Calculated properties

Calculations on InAg2BSe4 (space group I-4, No. 82) with DFT (PBEsol) yield a ΔH_f of -0.21 eV per atom.
With PBEsol+DMFT, we obtain for NiMgP(1 0 0) (space group P4/nmm, No. 129) (5.6 Å film) a theoretical bandgap of 0.00 eV.
Calculations on CsLa2CuSe4 (space group Cmcm) with HSE06 hybrid DFT yield a theoretical largest energy gap near the Fermi level of 1.878 eV and a theoretical energy separation between the highest filled and lowest empty states of 1.878 eV.
Calculations on an As_O center (site 3 of 3) in AlWO4 (space group C2/m, No. 12) (1 in 24) with r2SCAN meta-GGA yield a net spin magnetic moment per cell of 1 μB and a largest single-site spin moment (m_max) of 0.216 μB.
Calculations on a C_N center in ZnHf4N2S (space group P-6m2, No. 187) (1 in 8) with HSE06 hybrid DFT yield a density of states within about 0.4 eV of the Fermi energy of 0.234 states/eV per atom.
Calculations on AlCo2 (space group Cmmm, No. 65) with PBEsol+DMFT yield a highest long-lived on-site d-electron moment in the paramagnetic (PM) phase of 1.509 μB, a largest instantaneous d-electron local moment of 1.833 μB and a quasiparticle mass renormalization of 3.548.
With HSE06 hybrid DFT, we obtain for a V_O^{×} center in NbBiBa2O6 (space group R-3, No. 148) (30-atom cell) a theoretical largest energy gap near the Fermi level of 2.022 eV and a theoretical energy separation between the highest filled and lowest empty states of 2.022 eV. As measured, NbBiBa2O6 (double perovskite, R-3) has a band gap of 2.8 eV (film, 300 K, UV-vis-NIR absorption).
Calculations on a V_Ni^{×} center (site 2 of 5) in GaNi14Cr (space group P4/mmm, No. 123) (32-atom cell, from the pure elements) with GAM (remark: doubtful: it includes the strain energy of another functional's geometry) yield an energy of formation of 1.84 eV.